DFT results

HfCuGe2 [P4/nmm], (100) surface, 3.8 Å film
functional: HSE06
calculated electronic band gap: 0.00 eV
experiment: bulk HfCuGe2 (P4/nmm): band gap = 0 eV (a metal, no gap)

K$_2$IrBr$_6$ [C2/m]
functional: PBEsol+SOC
calculated electronic band gap: 0.00 eV

LaYInGa [P4mm], (110) surface, 7.8 Å film
functional: HSE06
calculated electronic band gap: 0.00 eV

NaAg$_2$TlSe$_2$ [P$\bar{3}$m1]
functional: HISS+SOC
calculated electronic band gap: 0.92 eV

(110) Ir$_5$Co$_4$ surface [I4/mmm], slab thickness = 11.0 Å
functional: r²SCAN
remark: not the ground state
calculated electronic band gap: 0.00 eV

Sr$_3$Pd$_2$Sn$_3$ [C2/m]
functional: PBEsol
calculated electronic band gap: 0.00 eV

Nb$_3$V$_3$CoRh [R3]
functional: HISS
calculated electronic band gap: 0.00 eV

RuGa2 [Fddd], (001) surface, 8.7 Å film
functional: LDA
calculated electronic band gap: 0.00 eV
experiment: bulk RuGa2 (Fddd): optical gap = 0.85 eV (298 K)

SrCaRhGa, (11$\bar{2}$0) thin film, thickness ≈ 11 Å, indices referred to the ordered cell
functional: HSE06
calculated electronic band gap: 0.00 eV

(001) VIr$_2$Al$_8$ surface [Immm], slab thickness = 5.5 Å
functional: PBEsol
calculated electronic band gap: 0.00 eV

BeZn2TeSe2 [Cm]
functional: HSE06
calculated electronic band gap: 2.33 eV

(11$\bar{2}$0) ZnAlPS surface [R3m], slab thickness = 5.7 Å
functional: mTASK
calculated electronic band gap: 2.22 eV

Hg$_4$STe$_3$ [Cm]
functional: r2SCAN0
remark: doubtful
calculated electronic band gap: 0.59 eV

(110) Y$_2$ScZn surface [P4mm], slab thickness = 9.7 Å
functional: WC
calculated electronic band gap: 0.00 eV

Rh$_4$NiIn$_5$ [P4/mmm]
functional: HSE06
calculated electronic band gap: 0.00 eV

Co3Pd [P63/mmc], (10-10) surface, 8.9 Å film
functional: HISS
calculated electronic band gap: 0.00 eV

(001) MgZrCo surface [Cmcm], slab thickness = 11.9 Å
functional: HSE06
calculated electronic band gap: 0.00 eV

(101) BaCa surface [P4/nmm], slab thickness = 8.3 Å
functional: HISS
calculated electronic band gap: 0.00 eV

(11$\bar{2}$0) RbZnP surface [P$\bar{6}$m2], slab thickness = 10.1 Å
functional: HSE06
calculated electronic band gap: 1.81 eV

(110) Sr$_3$Au$_2$Sn surface [P4/mmm], slab thickness = 5.4 Å
functional: HSE06
calculated electronic band gap: 0.00 eV

Ti6CuAlGa [P-6]
functional: HSE12
calculated electronic band gap: 0.00 eV

monoclinic AlInGa₆As₂Sb₆ [No. 8]
functional: PBEsol
calculated electronic band gap: 0.00 eV

(010) La$_2$AgCu surface [Pmn2$_1$], slab thickness = 7.5 Å
functional: PBEsol
calculated electronic band gap: 0.00 eV

Ti$_6$SnSb$_2$ [P$\bar{6}$2m]
functional: HISS
calculated electronic band gap: 0.00 eV

Rh4PtAl5 [P4/mmm], (110) surface, 8.3 Å film
functional: BEEF-vdW
calculated electronic band gap: 0.00 eV

YZn4Ga2 [Cmmm], (110) surface, 11.6 Å film
functional: r2SCAN-L
calculated electronic band gap: 0.00 eV

ScPt$_2$Si [Cmcm]
functional: r2SCAN-L
calculated electronic band gap: 0.00 eV

(10$\bar{1}$0) Hf$_6$GaSb$_2$ surface [P$\bar{6}$2m], slab thickness = 6.5 Å
functional: HSE06
calculated electronic band gap: 0.00 eV

(110) GaAlBi$_2$ surface [I$\bar{4}$2d], slab thickness = 9.0 Å
functional: r²SCAN
calculated electronic band gap: 0.61 eV

(100) Ba$_2$IrO$_4$ surface [I4/mmm], slab thickness = 4.0 Å
functional: HSE03
calculated electronic band gap: 0.00 eV
experiment: Ba2IrO4 (I4/mmm): band gap = 0.11 eV (film, 295 K, optical absorption edge)

Pb4CdS5 [I4/m], (100) surface, 9.2 Å film
functional: HISS
calculated electronic band gap: 1.95 eV

Na$_2$PtS$_2$ [Immm]
functional: HSE06
calculated electronic band gap: 1.79 eV